DFT results

| Formula | Symmetry | System | Functional | Remark | Result | measured |
|---|---|---|---|---|---|---|
| Y3Pt4Si4 | Immm | (105) surface | r2SCAN | - | surface formation energy 1.40 J m-2 | - |
| (013) TaBeZn surface | Imma, #74 | - | r2SCAN | - | surface formation energy 2.48 J m-2 | - |
| HfBeBi | Cmcm | - | r2SCAN+rVV10 | - | ΔEf -0.29 eV per atom | - |
| (010) Sr₂Ta₂O₇ surface | Cmcm, #63 | - | r2SCAN | - | surface formation energy 0.55 J m-2 | - |
| Bi₂Al₄Se₇ | P-1, #2 | spin polarisation off | r2SCAN | - | cell volume per atom 29.1 Å3/atom | - |
| ScAl₇Te₁₆O₄₄ | P1, #1 | - | r2SCANh | - | cell volume per atom 14.6 Å3/atom | - |
| SrNi2Pt3 | P6/mmm | interstitial H | r2SCAN | - | binding energy of a single interstitial H atom 0.01 eV; relaxation volume of one H interstitial 2.2 Å^3; change in total cell magnetisation on addition of one hydrogen atom 0.14 μB | - |
| (011) NaSr₂Ga₇ surface | C222, #21 | - | r2SCAN | - | WF 3.37 eV | - |
| Cs₈Au₈CrI₁₅Br₈ | P1, #1 | - | r2SCAN+rVV10 | the magnetic order is undecided | largest atomic magnetic moment 3.58 μB; μ0M 0.03 T; magnitude of the spin polarisation of the Fermi-level density of states 37 %; energy change from FM to the most stable non-FM ordering 0.0 meV per magnetic atom | - |
| (01-12) FeAlO₃ surface | R-3, #148 | - | r2SCAN | - | surface formation energy 1.49 J m-2 | - |
| (100) La₄Zn₂O surface | Fd-3m, #227 | - | r2SCAN | on the La side of (100), next to La | activation barrier Ea for dissociative adsorption of CH₄(g) calculated with the r2SCAN functional 0.591 eV; Ea(CH₄* dissociation, r2SCAN) 0.80 eV; DFT-r2SCAN transition-state energy for bond cleavage in CH₄ 0.59 eV; r2SCAN dissociative adsorption energy of CH₄ (adjacent fragments) -1.02 eV | - |
| (-111) Ag₈Ga₇AlSe₈S₈ surface | P1, #1 | - | r2SCAN | - | surface formation energy 0.40 J m-2 | - |
| ThNi | Pnma, #62 | - | r2SCAN | - | cell volume per atom 21.4 Å3/atom | volume = 21.84 Å³/atom (diffraction) |
| ScPtCu₂ | I4/mmm, #139 | - | r2SCAN | - | cell volume per atom 14.4 Å3/atom | - |
| ScMn2B2 | I4/mmm | - | r2SCAN | - | cell volume per atom 11.0 Å3/atom | - |
| (112) GdAlSi surface | I4₁md, #109 | - | r2SCAN | - | surface formation energy 1.11 J m-2 | - |
| LaCuOSe | P4/nmm | - | an optimally tuned hybrid (PBE-based) | - | tuned short-range Fock exchange fraction α 28.5 %; position variance ⟨r²⟩ − ⟨r⟩² of the tuning Wannier function 2.71 Å² | - |
| AlGePo | R-3m, #166 | - | r2SCAN+rVV10 | - | ΔEf -0.17 eV per atom | - |
| LaCoGeN | P4/nmm, #129 | - | r2SCAN | - | ΔEf -0.86 eV per atom | - |
| (0001) ZnGeTeO₆ surface | P312, #149 | - | r2SCAN | - | valence band maximum below the vacuum level 7.89 eV | - |
| Cs₂ZnSnTe₄ | I-42m, #121 | - | an optimally tuned hybrid with spin-orbit coupling | - | calculated VBM–CBM gap 1.95 eV | - |
| Cu2Mg(PO4)2 | P1 | - | r2SCAN+U+rVV10 | - | compression modulus 100 GPa | - |
| (100) Ti₄N₅ surface | I4/m, #87 | - | PBEsol | - | surface formation energy 1.54 J m-2 | - |
| Ti₃SnO₈ | Cmmm, #65 | - | r2SCAN | - | mass density 4.99 g/cm^3; energy relative to competing phases 35 meV atom⁻¹; cohesive energy (E_coh) 6.24 eV per atom | - |
| (20-1) Hf₃NiGe₃ surface | C2/m, #12 | - | the study of adsorption in BEEF-vdW (on RPBE's structures) | - | Bayesian error estimate for the CO adsorption energy (BEEF-vdW) 0.11 eV | - |
| RbAg2SbS4 | P3221 | - | r2SCAN+rVV10 | - | cell volume per atom 26.2 Å3/atom | volume = 26.49 Å³/atom (diffraction) |
| TlCaI₃ | Cmcm, #63 | - | r2SCAN | - | mass density 5.14 g/cm^3; energy relative to competing phases -1 meV atom⁻¹; cohesive energy (E_coh) 3.01 eV per atom | - |
| (01-12) Hf₂Mn₃Ni surface | R-3m, #166 | - | r2SCAN | - | WF 3.80 eV | - |
| HgP2 | P63/mmc | (0001) surface | r2SCAN+rVV10 | - | semi-local DFT electron affinity (EA) 4.53 eV; IE (semilocal DFT) 4.98 eV | - |
| LaAuIn | P-62m, #189 | - | r2SCAN+rVV10 | - | E_surf for the lowest-energy termination of the most easily formed face 1.13 J m-2 | - |
| CrPt₂ | I4/mmm, #139 | - | r2SCAN | - | shear modulus of elasticity 109 GPa; E 281 GPa | - |
| CuZn₂GaTe₄ | I-42m, #121 | - | r2SCAN | - | cell volume per atom 27.9 Å3/atom | - |